Computed values

1. Mg7HgO8 (space group Pmmm): PET-MAD-S 1.6 (machine-learned potential) (remark: without LO-TO splitting) top optical phonon 655 cm-1
2. CuGa3P2S2 (space group P-4m2): HSE06 calculated band gap 1.8 eV
3. InGa2AlSb4 (space group Pmm2): r2SCAN lowest optical phonon at the zone centre (negative if imaginary) 43.26 cm⁻¹, mean lattice thermal conductivity at 300 K 16.77 W/(m K), mean lattice thermal conductivity at 300 K with a single isotope of each element 16.97 W/(m K)
4. Y2Hf2GeSi (space group P4mm): PBEsol bulk modulus 93 GPa
5. Y2NiZnSi2 (space group Pmm2), pressurized to 10 GPa: HSE06 density of states within about 0.2 eV of the Fermi level 0.380 states/eV per atom
6. Fe2Pd3Cu (space group P4/mmm), cell parameters taken from Fe2Pd3Au: HSE06 net moment 1.3 μB/atom
7. Zn3SnO (space group Pm-3m): PET-OMat-S (machine-learned potential) (remark: without LO-TO splitting) top optical phonon 231 cm-1
8. CrAu5 (space group Cmmm): PBEsol+DMFT calculated band gap 0.0 eV
9. TaCr2 (space group Fd-3m), -1% uniaxial strain along [111]: PBEsol volume 13 Å³/atom; vs experiment: unstrained TaCr2 (P63/mmc): volume = 14.11 Å³/atom (diffraction)
10. Fe2As2O7 (space group C2/m): PBEsol lowest optical phonon at the zone centre (negative if imaginary) -74.54 cm⁻¹
11. AuAsTe4 (space group C2/m): r2SCAN lattice constant a 12.80 Å, lattice constant b 4.237 Å, lattice constant c 7.190 Å, density 8.022 g/cm³, mean distance to the nearest neighbour 2.857 Å, β of the conventional cell 123.8 °
12. hexagonal Ni3Sn, +2.4% strain applied along the [1-100] axis: HSEsol+SOC calculated band gap 0.0 eV; vs experiment: unstrained Ni3Sn (P63/mmc): band gap = 0 eV (a metal, no gap)
13. TaSiC2 (space group Pmn2_1): LDA (remark: doubtful: it includes the strain energy of another functional's geometry) energy of formation 0.1 eV/atom
14. HfRhPdCu (space group Pmmm): rev-vdW-DF2 (remark: doubtful: it includes the strain energy of another functional's geometry) energy of formation -0.7 eV/atom
15. Sr2Lu2Cu2Se3S3 (space group Cm), +1.5% strain applied along the [010] axis: PBEsol (remark: without LO-TO splitting) top optical phonon 287 cm-1
16. K2ZrTeO6 (space group Fm-3m): r2SCAN+D3(BJ) mean electron mass 0.41 m_e
17. K2BiRuO6 (space group Fm-3m): SevenNet-0 (machine-learned potential) longitudinal speed of sound in a polycrystal 5.448 km/s, transverse speed of sound in a polycrystal 3.035 km/s, elastic Debye temperature 409.9 K
18. Cd3HgSTe3 (space group Pm): r2SCAN mean electron mass 0.07 m_e
19. HfPtPdZn (space group I-4m2): optB88-vdW density of states within about 0.2 eV of the Fermi level 0.388 states/eV per atom, mean Fermi velocity 3.047 10⁵ m/s
20. HfTi2Fe (space group Immm): r2SCAN volume 16 Å³/atom
21. NiPdZn2As2 (space group P-4m2), +0.75% strain applied along the [100] axis: BEEF-vdW density of states within about 0.2 eV of the Fermi level 0.366 states/eV per atom, energy relative to the unstrained cell 0.073 meV/atom, uniaxial stress, positive in tension 0.350 GPa
22. P8SeS3 (space group P1): HSE06+D3(BJ) volume 21 Å³/atom
23. AlSb (space group P42/mnm), -1.5% uniaxial strain along [110]: r2SCAN (remark: without LO-TO splitting) top optical phonon 335 cm-1; vs experiment: unstrained AlSb (F-43m): highest zone-centre phonon = 319 cm⁻¹ (infrared reststrahlen reflectivity)
24. LiAuH2 (space group R-3m), +1.5% strain applied along the [0001] axis: PBEsol energy relative to the unstrained cell 0.655 meV/atom, uniaxial stress, positive in tension 1.393 GPa